Computed values

Ga substituting for Sn (site 1 of 2) in SnGe3Si [R3m] (1 in 6) was studied in r²SCAN, where its N(E) within ~0.4 eV of E<sub>F</sub> equals 0.092 states/eV per atom.
W6Nb5MoPt4 [I-42m] was studied in GGA-PBEsol, where its ρ equals 15.94 g/cm^3, its average nearest-neighbor distance equals 2.793 Å, its lattice parameter a equals 5.710 Å, its c-axis lattice parameter equals 15.62 Å, its average distance from Mo to its 12 nearest neighbors equals 2.824 Å and its average distance from Nb to its 12 nearest neighbors equals 2.828 Å.
Within optPBE-vdW, CaAg<sub>6</sub>Al<sub>6</sub> [C2/m] is found to have a N(E) within ~0.4 eV of E<sub>F</sub> of 0.298 states/eV per atom.
Within HSE, Ba<sub>4</sub>Pt<sub>4</sub>In<sub>2</sub>SnPbGe<sub>8</sub> [I4mm] is found to have an average volume per atom of 23.6 Å³ per atom.
Within r2SCAN+D3(BJ), a neutral Se vacancy (site 2 of 4) in Ga8TeSe4S3 [P3m1] (48-atom cell) is found to have a mean radial displacement of the defect's first coordination shell (positive outward) of -0.315 Å and a maximum change in position of a host atom of 0.319 Å.
Within LDA, Rh6In3B2Sn2 [P-62m] is found to have a N(E) within ~0.4 eV of E<sub>F</sub> of 0.362 states/eV per atom.
Within r²SCAN, Co substituting for Ni in ZrNi2Si2 [I4/mmm] (1 in 10) is found to have a lattice parameter a of 3.746 Å, a c-axis lattice parameter of 9.664 Å, an average distance from the dopant site to its 4 nearest neighbors of 2.255 Å and a volume change per atom of 0.001 %.
the (110) beta-platinum dioxide surface [Pnnm] (9.5 Å thick film) was studied in HSE12, where its theoretical energy band gap equals 0.00 eV. As measured, PtO2 (P-3m1) has a band gap of 1.8 eV (nanostructure, quoted from Jin et al.).
Within HISS, BaPdO<sub>3</sub> [C2/m] is found to have a theoretical energy band gap of 4.18 eV.
Within BLYP, FeAl<sub>3</sub>Si<sub>2</sub> [Pbcn] (remark: doubtful: it includes the strain energy of another functional's geometry) is found to have a ΔE<sub>f</sub> of -0.13 eV/atom.
Al3GaAs4 [P-43m] was studied in rSCAN, where its theoretical energy band gap equals 1.51 eV. Measurements on Ga0.25Al0.75As (alloy, F-43m) find a band gap of 2.0 eV (300 K, indirect, Schottky barrier photoresponse).
A neutral Pb vacancy (next to 3 S and 3 Te) in Pb2STe [P-1] (32-atom cell, from the pure elements) was studied in r2SCAN+rVV10+SOC (remark: doubtful: it includes the strain energy of another functional's geometry), where its defect formation enthalpy ΔH<sub>f</sub> equals 1.76 eV.